DFT results

YMoO3 (yttrium molybdenum oxide) (Pnma), (121) facet | r2SCAN+U | ionisation energy 4.38 eV
NaGaSi2O6 (C2/c) | an optimally tuned hybrid (PBE-based, with a spin-orbit correction) | calculated lowest direct band gap minus fundamental band gap from the optimally tuned hybrid 0.11 eV
Rb2Na4Ni2O5 (Pnnm) | r2SCAN+rVV10 | crystallographic density Dx 3.77 g/cc | atomisation energy per atom 3.65 eV atom⁻¹
indium mononitride | r2SCANh | atomic volume 15.4 Å³/atom [measured: volume 15.39 Å³/atom (diffraction)]
Li4BaSb2 (lithium barium antimonide) (R-3m) | DFT-HSE06 | Heyd–Scuseria–Ernzerhof (HSE06) bulk modulus B 31 GPa | G_HSE06 25 GPa | modulus of elasticity (HSE06) 59 GPa
ScInTe2 (scandium indium telluride) (R-3m), (10-14) facet | r2SCAN+rVV10 | E_surf 0.41 J m-2
LuMnSi (lutetium manganese silicide) (Pnma) | DFT-r2SCAN | heat of formation -0.66 eV atom⁻¹
Y2SeS2 (Pnma), (101) facet | DFT-r2SCAN (remark: perhaps lowered by a distortion) | E_surf 0.65 J m-2
cryolite-type Na3ScCl6 | r2SCAN+rVV10 | heat of formation -2.30 eV atom⁻¹
Ruddlesden-Popper Sr2TiO4 (I4/mmm), (110) surface | DFT-r2SCAN | E_surf 1.00 J m-2
Zr5Sn3 intermetallic (P6_3/mcm) | DFT-PBEsol | B0 114 GPa
Sc3Te (scandium telluride) (Cmcm) | DFT-r2SCAN | heat of formation -0.68 eV atom⁻¹
rock-salt cadmium monoxide | DFT-HSE06 | calculated direct band gap 2.27 eV [measured: smallest direct gap 2.29 eV (polycrystal, Burstein-shifted, degenerate n-type, 0.9-1.6e20 electrons per cm3, photocurrent quantum-yield spectra)]
CdCrO(AsO4) (C2/c) | the RPA on the spins' coupling (on r2SCAN+U's orbitals) | RPA energy difference ΔE = E(AFM) − E(FM) -28 meV per magnetic atom | exchange coupling J through a single anion (RPA) -13.8 meV
Zr3NbC4 (zirconium niobium carbide) (R-3m) | PBEsol+DMFT at 600 K with a fixed double counting, paramagnetic | gap in the paramagnetic DMFT spectral function 0.0 eV | DMFT mass enhancement 1/Z 1.03 | DMFT-calculated electronic heat capacity coefficient per f.u. 5.4 mJ/(mol K²) | maximum DMFT instantaneous local moment √⟨m_z²⟩ 1.65 Bohr magnetons | maximum persistent local magnetic moment along one axis in the paramagnetic state (DMFT) 0.06 Bohr magnetons
Ti2CrPd intermetallic (Fm-3m) | DFT-r2SCAN | heat of formation -0.18 eV atom⁻¹